DFT results

β-magnesium pyrovanadate, +0.5% uniaxial strain parallel to [010] / HISS (remark: doubtful: the cell isn't fully relaxed) / calculated lowest direct band-gap energy E_dir: 5.397 eV / hole effective mass m_h* harmonically averaged over directions: 3.039 mₑ / strain energy E_s: 0.152 meV per atom / longitudinal stress in uniaxial tension (+) or compression (−): 0.734 GPa
C4H6Cl10Ge4 (P-1, triclinic), -0.5% uniaxial strain parallel to [010] / HISS / calculated lowest direct band-gap energy E_dir: 6.009 eV
barium copper oxide (BaCu2O2) (I41/amd, tetragonal), (110) in-plane biaxial strain of -1.5% / LDA / calculated lowest direct band-gap energy E_dir: 1.243 eV
NaSbTe2 (R3m) / r2SCAN / calculated lowest direct band-gap energy E_dir: 1.248 eV [experiment: NaSbTe2 (alloy, Fm-3m): band gap 0.47 eV]
Mg4SnSe2Te3 (R3m, rhombohedral) / HSE06 / calculated lowest direct band-gap energy E_dir: 1.548 eV
YScGaN3 (Imm2), at 10 GPa / LDA (VWN) / calculated lowest direct band-gap energy E_dir: 1.407 eV
ordered Hg0.2Zn0.8S (I-4, tetragonal) / optB88-vdW / calculated lowest direct band-gap energy E_dir: 1.489 eV
Cs2PdF3Br (Amm2, orthorhombic), (001) in-plane biaxial strain of -0.75% / TASK / calculated lowest direct band-gap energy E_dir: 2.303 eV
carbon disulfide (CS2) (P42/mnm, tetragonal) / DD-RSH-CAM / calculated lowest direct band-gap energy E_dir: 5.150 eV
GeZr3O8 (P-4m2, tetragonal) / HSE06 / calculated lowest direct band-gap energy E_dir: 2.495 eV
beryllium selenide (BeSe) (P63/mmc, hexagonal), under an applied pressure of 4 GPa / GW (G₀W₀@r²SCAN) / calculated lowest direct band-gap energy E_dir: 3.519 eV [experiment: BeSe (zincblende, F-43m) at ambient pressure: smallest direct gap 5.5 eV (direct gap at zone centre)]
ordered Zr0.5Ti0.5PdSi (R3m, rhombohedral), (11-20) in-plane biaxial strain of +2.4% / AM05 / calculated lowest direct band-gap energy E_dir: 0.989 eV
scheelite-type barium tungstate (I41/a, tetragonal), (100) in-plane biaxial strain of -1% / HSE06 / calculated lowest direct band-gap energy E_dir: 6.351 eV / strain energy E_s: 1.050 meV per atom / average in-plane normal stress (+ tensile, − compressive): -0.797 GPa
calcium aluminum bismuth oxide (Ca2AlBiO6) (I4/m, tetragonal) / WC / calculated lowest direct band-gap energy E_dir: 1.449 eV
BaCaHgP2 (Cmc21) / B1WC / calculated lowest direct band-gap energy E_dir: 1.241 eV
ordered Mg0.25Zn0.75Se (P-43m, cubic) / PBEsol+SOC / calculated lowest direct band-gap energy E_dir: 1.254 eV